Within DFT-PBEsol, β-HGaO2 is found to have a volume of 7.8 Å³/atom. Experiment gives HGaO2 (Pnma) a volume of 8.22 Å³/atom (293 K, diffraction). Within PBE+D3(BJ), ordered WSe0.5Te1.5 [P3m1] (ordering with P3m1 symmetry, 20% of pairs unlike) is found to have a volume of 23.1 Å³/atom.